Computed values

ZrNbSi4 (space group F222, orthorhombic) by PET-OMat-S (machine-learned potential) → ΔEf -0.53 eV per atom
TbCo8As2P3 (space group Pmmn, orthorhombic) by DFT-PBE → ΔEf -0.57 eV per atom
Na2NiAs2 (space group Cmcm, orthorhombic) by DFT-PBE → ΔEf -0.38 eV per atom
In5As2Sb3 (space group R3m, rhombohedral) by PET-OMat-S (machine-learned potential) → ΔEf -0.14 eV per atom
Li6In5Al (space group P3m1) by DFT (LDA) (remark: doubtful: it includes the strain energy of another functional's geometry) → ΔEf -0.31 eV per atom
AuGa4 (space group Ccce) by DFT-PBEsol → ΔEf -0.13 eV per atom
Li2GaAlTe4 (space group I-4, tetragonal) by PET-MAD-S 1.6 (machine-learned potential) → ΔEf -0.82 eV per atom
Al4C2Si (space group R3m) by PET-MAD-S 1.6 (machine-learned potential) (remark: doubtful: it relaxed to a cell whose proportions differ from the given one's by over 8%) → ΔEf 0.13 eV per atom
C15 HfCo2, magnetic ordering: ferromagnetic by DFT-PBE → ΔEf -0.37 eV per atom [observed: HfCo2 (Fd-3m): formation enthalpy -118 kJ/mol, or -0.408 eV per atom (by direct synthesis calorimetry)]
In3GaP4 (space group P-43m, cubic) by rSCAN → ΔEf -0.39 eV per atom
SiGe (space group P6_3/mmc, hexagonal) by r2SCAN+rVV10 (remark: doubtful: it includes the strain energy of another functional's geometry) → ΔEf 0.45 eV per atom
NbZr2O6 (space group I4/mmm) by DFT-PBE → ΔEf -3.02 eV per atom
niobium pentoxide (space group I4/mmm, tetragonal) by DFT-PBEsol → ΔEf -2.59 eV per atom [observed: Nb2O5 (phase not stated): formation enthalpy -455.2 kcal/mol, or -2.82 eV/atom (298 K, combustion calorimetry)]
Pt2CoPdSi8 (space group R-3m, rhombohedral) by DFT (LDA) (remark: doubtful: it includes the strain energy of another functional's geometry) → ΔEf -0.46 eV per atom
Ga7AlP3As5 (space group Cm, monoclinic) by PBE+D3(BJ) (remark: doubtful: it includes the strain energy of another functional's geometry) → ΔEf -0.34 eV per atom
SnSiO3 (space group Cm, monoclinic) by SevenNet-l3i5 (machine-learned potential) → ΔEf -1.95 eV per atom
SnSiGe2 (space group R3m) by PET-OMAD-S (machine-learned potential) → ΔEf 0.07 eV per atom
Zr2BiAs3S12 (space group Pm) by DFT-PBE → ΔEf -0.43 eV per atom
Ru2CoPtSi8 (space group R-3m, rhombohedral) by AM05 (remark: doubtful: it includes the strain energy of another functional's geometry) → ΔEf -0.45 eV per atom
SnWS4, atomically thin sheet by DFT-PBE → ΔEf -0.29 eV per atom
Ru5GeSi2 (space group P2/m, monoclinic) by DFT-PBE → ΔEf -0.33 eV per atom
CoNi3Ge2Si2 (space group Pm) by PW91 (remark: doubtful: it includes the strain energy of another functional's geometry) → ΔEf -0.38 eV per atom
ReSSe (space group P-6m2) by DFT (LDA) (remark: doubtful: it includes the strain energy of another functional's geometry) → ΔEf -0.29 eV per atom
Hf3Si3N8 (space group Imm2, orthorhombic) by PET-OMAD-S+D3(BJ) (machine-learned potential) → ΔEf -1.31 eV per atom